Crystal & Space group & System & measured & Functional & Remark & Work function φ [eV] \\
\hline
AgLi & #166 & (10-10) facet, slab thickness = 5.9 Å & - & DFT-PBE & - & 3.6 \\
Ti & #225 & (001) facet, slab thickness = 8.2 Å & Ti (P63/mmc): work function 4.33 eV (clean surface in vacuum) & DFT-PBEsol & - & 4.1 \\
Ni2B & I4/mcm & (101) surface, 4.8 Å film & - & DFT-r2SCAN & - & 5.0 \\
orthorhombic NiSi & #62 & (100) facet, slab thickness = 10.4 Å & NiSi (Pnma): work function 4.82 eV & DFT-PBEsol & - & 4.9 \\
Mo2Nb & #164 & (10-10) facet, slab thickness = 11.6 Å & - & DFT-PBEsol & - & 4.1 \\
Mg2SrBa & - & (010)-oriented film, ca. 8 Å thick, in the ordered crystal's own setting, outermost Ba sites occupied by La & - & DFT-PBEsol & - & 2.6 \\
Sn4Pt & #68 & (001) facet, slab thickness = 6.4 Å & Sn4Pt (orthorhombic Sn4Pt, Ccce): work function 4.7 eV (film, (010) face, photoemission secondary electron cut-off) & rev-vdW-DF2 & - & 4.3 \\
SrLaI4 & C2/c & (001) surface, 9.3 Å film & - & DFT-PBEsol & doubtful & 2.3 \\
ScLaGe & #139 & (100) facet, slab thickness = 4.3 Å & - & DFT-r2SCAN & - & 2.9 \\
Ag3Hg & #221 & (111) facet, slab thickness = 4.7 Å & - & DFT (LDA) & - & 4.9 \\
NiPtSi2 & #26 & (010) facet, slab thickness = 11.7 Å & - & DFT (LDA) & - & 5.0 \\
TiHfSe4 & - & point defect La(Hf) in a sheet, 1 in every 6 substituted & - & DFT-PBEsol & doubtful & 5.6 \\